the magnesium beryllium manganese telluride MgBeMn<sub>2</sub>Te<sub>4</sub> (space group Cm) (ε_[010] = +3%, uniaxial) was studied in SevenNet-l3i5 (machine-learned potential), where its volume equals 31 Å³/atom. As measured, C14H14N4O6 (P-1) at ambient pressure has a volume of 9.12 Å³/atom (100 K, diffraction). Within PET-OMat-S+D3(BJ) (machine-learned potential), C<sub>14</sub>H<sub>14</sub>N<sub>4</sub>O<sub>6</sub> (space group P-1) (pressurized to 1.5 GPa) is found to have a volume of 8 Å³/atom. In experiments on unstrained BiVO4 (Pbcn), the volume is 13.51 Å³/atom (diffraction). Within HSE06, tetragonal scheelite bismuth vanadate (biaxial ε<sub>∥</sub> = +1.6%, (001) plane) is found to have a volume of 13 Å³/atom. Within LDA, the Rb-Zn-Bi compound RbZnBi (space group P4/nmm) is found to have a volume of 30 Å³/atom. Within r2SCAN, the beryllium cadmium mercury selenide BeCdHgSe<sub>3</sub> (space group P3m1) is found to have a volume of 25 Å³/atom. Rh5Al3 (space group Cmmm) was studied in PBEsol, where its volume equals 13 Å³/atom. the calcium cadmium copper oxide Ca<sub>2</sub>CdCuO<sub>4</sub> (space group Cmmm) was studied in r2SCAN, where its volume equals 13 Å³/atom. the Ni-Ag-Al compound NiAg<sub>4</sub>Al<sub>5</sub> (space group P3m1) was studied in EAM (force field) (remark: doubtful: it relaxed to a cell whose proportions differ from the given one's by over 8%), where its volume equals 16 Å³/atom. the Mg-Pd-Ga compound MgPdGa (space group I4mm) was studied in PBEsol, where its volume equals 16 Å³/atom. Within OFR2, the iridium rhodium silicide IrRhSi<sub>2</sub> (space group P2<sub>1</sub>/m) (biaxial ε<sub>∥</sub> = +1%, (010) plane) is found to have a volume of 14 Å³/atom. the copper cobalt chromium oxide CuCo<sub>2</sub>CrO<sub>4</sub> (space group C2/m) (biaxial ε<sub>∥</sub> = +2.4%, (001) plane) was studied in PET-OMat-S (machine-learned potential), where its volume equals 11 Å³/atom. the Re-Ru compound ReRu<sub>3</sub> (space group P6<sub>3</sub>/mmc) was studied in SevenNet-0 (machine-learned potential), where its volume equals 14 Å³/atom. Experimentally, CuSe (P63/mmc) has a volume of 19.31 Å³/atom (diffraction). Within PBEsol, CuSe (space group R3m) is found to have a volume of 20 Å³/atom. Within PBEsol, As<sub>5</sub>GaIn<sub>5</sub>N (space group Cm) (pressurized to 4 GPa) is found to have a volume of 23 Å³/atom. Within EAM (force field), the Ni-Ag-Cu compound NiAgCu<sub>2</sub> (space group P2/m) (biaxial ε<sub>∥</sub> = -1%, (100) plane) is found to have a volume of 13 Å³/atom. the Cu-Ag-Al compound Cu<sub>4</sub>AgAl<sub>5</sub> (space group P4/mmm) was studied in r2SCAN, where its volume equals 14 Å³/atom. Within PBEsol, the sodium thallium tantalum selenide NaTl<sub>2</sub>TaSe<sub>4</sub> (space group I-42m) is found to have a volume of 28 Å³/atom. Within r2SCAN+D3(BJ), Pt<sub>2</sub>Se<sub>4</sub>Te<sub>2</sub>Ti (space group Cm) is found to have a volume of 23 Å³/atom. Within r2SCAN+D3(BJ), At<sub>3</sub>P (space group R-3) is found to have a volume of 41 Å³/atom. Experimentally, C6Cl2N2S4 (P21/c) at ambient pressure has a volume of 16.90 Å³/atom (293 K, diffraction). Within rVV10, C<sub>6</sub>Cl<sub>2</sub>N<sub>2</sub>S<sub>4</sub> (space group P2<sub>1</sub>/c) (pressurized to 6 GPa) is found to have a volume of 14 Å³/atom. Measurements on unstrained RuTa (P4/mmm) find a volume of 15.37 Å³/atom (diffraction). Within PET-OMat-S (machine-learned potential), β′-RuTa (ε_[001] = +1.5%, uniaxial) is found to have a volume of 16 Å³/atom. Within r2SCAN+SOC, the niobium tungsten germanide Nb<sub>2</sub>WGe<sub>2</sub> (space group P4/mbm) is found to have a volume of 16 Å³/atom. Cd<sub>6</sub>S<sub>2</sub>SeTe<sub>3</sub> (space group Cm) was studied in MS2, where its volume equals 30 Å³/atom. Within r2SCAN, the Y-Co-Zn compound Y<sub>3</sub>Co<sub>2</sub>Zn (space group P4/mmm) is found to have a volume of 21 Å³/atom. Within PET-OMat-S (machine-learned potential), Ir7Fe2 (space group P-31m) (remark: not the ground state) is found to have a volume of 14 Å³/atom. Measurements on unstrained C6Cl4O2 (P21/c) find a volume of 17.01 Å³/atom (100 K, diffraction). C<sub>6</sub>Cl<sub>4</sub>O<sub>2</sub> (space group P2<sub>1</sub>/c) (biaxial ε<sub>∥</sub> = +4.5%, (001) plane) was studied in HSE06+D3, where its volume equals 19 Å³/atom. the Fe-Au compound Fe<sub>3</sub>Au<sub>8</sub> (space group C2/m) was studied in SevenNet-l3i5 (machine-learned potential) (remark: doubtful: it relaxed to a cell whose proportions differ from the given one's by over 8%), where its volume equals 16 Å³/atom. Within HSE06, the Au-Ag compound Au<sub>8</sub>Ag<sub>3</sub> (space group C2/m) is found to have a volume of 18 Å³/atom. TaAg (space group Pm-3m) was studied in SCAN, where its volume equals 17 Å³/atom. Within PBEsol, the Pd-Ag-Al-Zn compound Pd<sub>4</sub>Ag<sub>2</sub>AlZn (space group P4/mmm) is found to have a volume of 15 Å³/atom. CaYPd4Si2P2 (space group P4mm) (+2% uniaxial strain along [110]) was studied in PET-OMat-S (machine-learned potential), where its volume equals 17 Å³/atom. CsIF (space group I4/mmm) was studied in LDA, where its volume equals 31 Å³/atom.